Calculated properties

Within DFT-r2SCAN, CsPbBr3 [Cmcm] is found to have a volume of 38.8 Å³ per atom. As measured, CsPbBr3 (Pnma) has a volume of 39.83 Å³/atom (diffraction).
The (11-20) surface of GaAl3As2Sb2 [P3m1] (6.3 Å film) was studied in DFT-PBEsol, where its surface energy equals 0.59 J/m².
Within r2SCAN+D3(BJ)-ATM, As substituting for Se (As_Se) in Zn3SSe2 [I-4m2] (1/10 substitution) is found to have a net spin moment of the cell of 1 μB and a largest spin moment on one atom of 0.255 μB.
Within DFT-PBEsol, YNiGa2 [Cmcm] is found to have a volume of 16.7 Å³ per atom. As measured, YNiGa2 (Cmcm) has a volume of 17.18 Å³/atom (diffraction).